Calculated properties

We ran PET-OMat-S (machine-learned potential) on RuFe2Cr (I4/mmm) and found that its average volume per atom is 11.9 Å³/atom.
We ran PET-OMAD-S (machine-learned potential) on Li5La (F-43m) and found that its longitudinal wave velocity of the polycrystalline aggregate is 3.230 km s⁻¹, its isotropic aggregate VS is 1.457 km s⁻¹ and its elastic-constant Debye temperature TD is 169.4 K.
We ran mBEEF on Ti3FeS6 (R-3) (remark: doubtful: it includes the strain energy of another functional's geometry) and found that its E_form is -1.23 eV atom⁻¹.
When In2LaKCl6 (R3) is calculated with GGA-PBEsol, the average volume per atom is 33.7 Å³/atom.
We ran r²SCAN+rVV10 on GeC2O4 (C2/c) and found that its volumetric mass density is 3.028 g/cm^3, its mean NN distance is 1.362 angstrom, its unit cell dimension a is 10.25 angstrom, its unit cell dimension b is 5.130 angstrom, its unit cell dimension c is 8.242 angstrom and its β (conventional cell) is 125.6 deg.
When Cu2GeSe3 (Cm) is calculated with vdW-DF3-opt2, the N(E) within ~0.4 eV of EF is 0.431 states/eV per atom.
We ran PET-OMat-S (machine-learned potential) on Zn2CuPdSr4 (P-6) and found that its E_form is -0.32 eV atom⁻¹.
We ran OFR2 on PdNi2 (C2/m) and found that its net magnetic moment μ is 0.58 Bohr magnetons per atom.
When Ga3Co4Fe (R-3m) is calculated with MACE-MPA-0 (machine-learned potential), the E_form is -0.25 eV atom⁻¹.
We ran r²SCAN on Al3Ga2NiZr3 (P-62m) and found that its average volume per atom is 16.9 Å³/atom.
When Ti2MoN3 (Immm) (at 6 GPa) is calculated with DFT-LDA, the N(E) within ~0.2 eV of EF is 0.436 states/eV per atom.
We ran HSE12 on BaTeF6 (C2/m) and found that its calculated direct gap Eg,dir is 6.026 eV.
We ran MACE-MPA-0 (machine-learned potential) on Re3Si (Pm-3n) and found that its E_form is 0.26 eV atom⁻¹. Measurements on Re3Si (phase not stated) find a formation enthalpy of -52.72 kJ/mol.
When Pt5Pd3Fe (Imm2) (spin-restricted) is calculated with DFT-LDA, the N(E) within ~0.4 eV of EF is 1.815 states/eV per atom.
When Cu2SiS4 (I-42m) is calculated with SOGGA, the E_form is -0.35 eV atom⁻¹.
We ran optB88-vdW on Y2Fe2O5 (P42/m) and found that its N(E) within ~0.4 eV of EF is 0.355 states/eV per atom, its spin polarisation of the electronic states near the Fermi level is -97.09 % and its max. atomic spin moment ms is 1.925 Bohr magnetons.
We ran GGA-PBEsol on InRuCaBaO6 (F-43m) (lattice fixed to that of BaCaRuAlO6) and found that its max. atomic spin moment ms is 1.538 Bohr magnetons.
When NiKO6I (P312) (ε_[0001] = +1.2%, uniaxial) is calculated with RS-DDH, the calculated direct gap Eg,dir is 3.608 eV and the median optical excitation energy is 6.945 eV.
When Ti3Hf3Ge2Si (P-62m) is calculated with DFT-LDA, the N(E) within ~0.2 eV of EF is 0.532 states/eV per atom.
When SnGe3Se3Te (Pm) (under biaxial strain of +1.2% in the (001) plane) is calculated with DFT-LDA (remark: doubtful), the average electron effective mass is 0.23 mₑ.
When γ-gallium monoselenide (R3m) (ε_[1-100] = +1.6%, uniaxial) is calculated with rev-vdW-DF2, the average volume per atom is 25.1 Å³/atom. As measured, unstrained GaSe (P63/mmc) has a volume of 24.13 Å³/atom (diffraction).
We ran HSE06+D3(BJ) on C9H8INO2S (P-1) (at 3 GPa) (remark: without LO-TO splitting) and found that its maximum zone-center phonon frequency (no LO-TO splitting) is 3200 cm-1.
We ran r²SCAN on Ca3V2O8 (C2) (on the lattice of Sr3V2O8) and found that its average electron effective mass is 2.67 mₑ.
When Nb7Ta4 (P-1) is calculated with PET-MAD-S 1.6 (machine-learned potential), the Voigt–Reuss–Hill shear modulus is 20.33 GPa, the aggregate Young's modulus Y (VRH) is 57.58 GPa, the νH is 0.416, the longitudinal wave velocity of the polycrystalline aggregate is 3.524 km s⁻¹, the isotropic aggregate VS is 1.337 km s⁻¹ and the elastic-constant Debye temperature TD is 171.6 K.
We ran GGA-PBEsol on AgInSTe (R3m) and found that its N(E) within ~0.2 eV of EF is 0.322 states/eV per atom, its Voigt–Reuss–Hill shear modulus is 8.83 GPa, its aggregate Young's modulus Y (VRH) is 25.05 GPa, its elastic stiffness c11 is 63.70 GPa, its elastic stiffness c12 is 49.01 GPa and its elastic stiffness c13 is 40.24 GPa.
We ran HSE on Nb8Si (I4/mmm) and found that its average volume per atom is 17.3 Å³/atom.
We ran DFT-LDA on PtFe3 (Immm) (remark: doubtful: it includes the strain energy of another functional's geometry) and found that its E_form is 0.01 eV atom⁻¹.
When C6H22Br4N2Sn (P-1) is calculated with DFT-LDA, the average electron effective mass is 0.97 mₑ.
We ran HSE on TlTiBr6 (R-3) and found that its N(E) within ~0.2 eV of EF is 0.376 states/eV per atom.
When Na3AsS4 (sodium tetrathioarsenate) (I-42m) is calculated with HSE, the calculated direct gap Eg,dir is 3.595 eV.
When SnNi6Sr2 (C2/m) (ε_[100] = -0.5%, uniaxial) is calculated with r²SCAN, the N(E) within ~0.2 eV of EF is 0.845 states/eV per atom, the E_strain is 0.006 meV per atom and the uniaxial stress (tension positive) is -0.232 GPa.
When ZrTi5O8 (Cmmm) is calculated with OFR2, the N(E) within ~0.4 eV of EF is 0.387 states/eV per atom.